Simulation summary

## SiSn in R3m, rhombohedral, under biaxial strain of -1% in the (0001) plane
DFT-PBEsol results
volume: 26 Å³ per atom

## C15 TaV2, +1.5% strain along [001], no Poisson relaxation
PET-MAD-S 1.6 (machine-learned potential) results
energy relative to the unstrained cell: 2.926 meV/atom
uniaxial stress, positive in tension: 4.198 GPa

## Ag6CuCrF12 in R-3, rhombohedral
PBE+U results
lattice constant a: 9.798 Å
lattice constant c: 11.28 Å

## LaYAl2O6 in P4/mmm, tetragonal
DFT-PBEsol results
mean electron effective mass: 0.50 electron masses

## BaPbHf2O6 in P4/mmm, tetragonal
revPBE results
computed smallest direct gap: 3.661 eV

## K2SeOF4 in Cmcm, orthorhombic
DFT-PBEsol results
remark: doubtful
hole mass (harmonic mean over directions): 6.112 m_e

## Ga4S3Te3 in C2/m
DFT-r2SCAN results
density of states within about 0.2 eV of the Fermi level: 0.217 states/eV per atom

## WRuIrCo in Pmmm, orthorhombic, ε_[100] = -1.5%, uniaxial
optB88-vdW results
density of states within about 0.2 eV of the Fermi level: 0.533 states/eV per atom
mean Fermi velocity: 4.662 10⁵ m/s
energy relative to the unstrained cell: 3.211 meV/atom
uniaxial stress, positive in tension: -5.128 GPa

## LiFeP2O7 in P21, spins alternating (001) planes
DFT-PBE results
net magnetic moment: 0.0 μB per atom

## NiWO4 in P2/c, -0.75% biaxial strain in the (001) plane
DFT-PBE results
volume: 11 Å³ per atom
measured: unstrained NiWO4 (P2/c): volume 10.65 Å³/atom (diffraction)

## BiAlO3 in P4mm, tetragonal
MACE-MPA-0+D3(BJ) (machine-learned potential) results
volume: 12 Å³ per atom

## InGaSe2 in I222, +3.6% biaxial strain in the (001) plane
DFT-HSE06 results
computed band gap: 0.7 eV

## AuGaSSe, sheet
DFT-PBE results
remark: doubtful
work function: 4.7 eV

## NbSiC2 in P3m1, +1.5% uniaxial strain along [1-100], other dimensions held
DFT-PBEsol results
mean distance to the nearest neighbour: 1.969 Å
shortest distance from Nb to its first shell of neighbours: 2.020 Å
longest distance from Nb to its first shell of neighbours: 2.177 Å

## TiSi in Cmmm, orthorhombic, under biaxial strain of -1% in the (010) plane
DFT-PBE results
remark: without LO-TO splitting
highest zone-center phonon frequency: 363 cm⁻¹

## Mg4ScNbO8 in I-4
DFT-r2SCAN results
computed smallest direct gap: 4.051 eV

## Na3ClI2 in P-3m1, +1.5% biaxial strain in the (0001) plane
DFT-PBE results
lowest optical phonon at the zone centre (negative if imaginary): 43.05 cm⁻¹
mean electronic relative permittivity: 3.085

## LiAsSe2 in Cc, monoclinic
DFT-PBEsol results
lattice constant a: 12.23 Å
lattice constant b: 5.381 Å
lattice constant c: 5.476 Å
density: 4.814 g/cm³
mean distance to the nearest neighbour: 2.470 Å
β of the conventional cell: 113.4 °

## SnGeSe2, sheet, uniaxial Δa/a_0 = +1%, with a the shortest lattice vector
DFT (LDA) results
remark: doubtful
electron affinity: 3.8 eV

## Na2CoGeO4 in Pmn21, orthorhombic, under biaxial strain of -2% in the (100) plane
DFT-PBEsol results
net magnetic moment: 0.4 μB per atom

## Cs3YI3Br3 in R3m, rhombohedral, under an applied pressure of 1 GPa
HSE06@PBE results
computed band gap: 4.8 eV

## TaNbN2 in P-6, -1% biaxial strain in the (0001) plane
DFT-PBE results
volume: 11 Å³ per atom

## Mo3WSe8 in Pmm2, +0.75% biaxial strain in the (010) plane
PBE+D3(BJ) results
hole mass (harmonic mean over directions): 0.857 m_e
energy relative to the unstrained cell: 1.353 meV/atom
mean in-plane stress, positive in tension: 1.635 GPa

## CLYC (Cs2LiYCl6)
DFT-PBE results
lattice constant a: 10.61 Å
density: 3.191 g/cm³
mean distance to the nearest neighbour: 2.869 Å
shortest distance from Cl to its first shell of neighbours: 2.646 Å
longest distance from Cl to its first shell of neighbours: 2.660 Å
measured: a = 10.486 Å (diffraction), density 3.31 g/cm³